Calculated properties

Experimentally, unstrained CdS (P63mc) has a volume of 25.12 Å³/atom (diffraction). With Stillinger-Weber (force field), we obtain for greenockite (CdS) (-1.6% biaxial strain parallel to (0001)) a volume of 24.2 Å³/atom.

Calculations on Ag4SnSe2S2 (P-421m) with PBEsol yield a heat of formation of -0.05 eV per atom.

Calculations on cubic O6PbSrTi2 (Fm-3m) (uniaxially strained by -0.75% along [111]) with PBE yield an electron effective mass of 0.64 m0.

Measurements on SZn (P63mc) find a band gap of 3.91 eV (2H, 2 K, gap at Gamma). With HSE06@PBE, we obtain for wurtzite SZn (P6_3mc) a calculated bandgap energy of 3.47 eV.

With PBE, we obtain for orthorhombic Ca2O5V2 (Pbam) (uniaxially strained by +2.4% along [100]) (remark: not the ground state) a maximum distance from O to its first-shell neighbors of 1.971 Å and an average Poisson strain of -0.723 %.

With HSE06, we obtain for rhombohedral Au6CdSe6Zr (R3) ((0001)-plane biaxial strain: +1.5%, cell clamped out of plane) (remark: doubtful: the step to a band edge, which was taken from another method's bands, may not hold here) a calculated bandgap energy of 1.16 eV.

With LAK, we obtain for rhombohedral ordered Sc0.75In0.25N (R-3m) (-2% biaxial strain parallel to (0001)) a harmonic average of the effective mass of holes over crystal directions of 0.421 m0.

Calculations on trigonal Ga2SSe3Tl2 (P3m1) with optB88-vdW (remark: doubtful: it includes the strain energy of another functional's geometry) yield a heat of formation of -0.35 eV per atom.